Calculated properties

## trigonal Te (P3121), (10-11) surface plane, film thickness 9.5 Å
HSE06 hybrid DFT results
calculated smallest direct gap: 0.367 eV
experiment: bulk Te (trigonal, P3121): band gap = 0.32 eV (quoted from earlier literature)

## gamma-GaSe (R3m), sheet, 2 layers
rev-vdW-DF2 results
calculated smallest direct gap: 1.422 eV
experiment: GaSe (R3m): band gap = 2.3 eV (film, doped, 3 layers, 77 K, Scanning tunnelling spectroscopy)

## Sr2PdO3 (Immm), (010) surface, 4.0 Å film
HSE06 hybrid DFT results
calculated smallest direct gap: 2.111 eV

## MgS2Se2Zn3 (P3m1), (11-20) surface plane, film thickness 10.0 Å
HSE06 hybrid DFT results
calculated smallest direct gap: 3.206 eV

## ordered Cd0.5Hg0.5Te (P3m1), (11-20) surface plane, film thickness 9.2 Å
PBEsol+D3(BJ) results
calculated smallest direct gap: 1.171 eV

## Mg2S3SeZn2 (P3m1)
r²SCANh results
calculated smallest direct gap: 3.056 eV

## ordered SnS1.5Se0.5 (Pm)
HSEsol results
calculated smallest direct gap: 1.764 eV

## BN (P-6m2), atomically thin sheet, 2-layer-thick film
HSE06 hybrid DFT results
calculated smallest direct gap: 5.913 eV
experiment: BN (hexagonal (h-BN), P63/mmc): smallest direct gap = 6.4 eV (film, 300 K, photocurrent spectroscopy)

## frankdicksonite (BaF2)
HSE06@PBE results
calculated smallest direct gap: 8.758 eV
experiment: smallest direct gap = 11.0 eV (far-UV reflectance)

## ordered W0.5Mo0.5O3 (Pm)
HSE06@PBE results
calculated smallest direct gap: 3.982 eV

## scheelite CaO4W, (001) surface plane, film thickness 11.5 Å
HSE06@PBE results
calculated smallest direct gap: 5.788 eV

## ReSTe (F-43m)
r2SCAN meta-GGA results
calculated smallest direct gap: 0.764 eV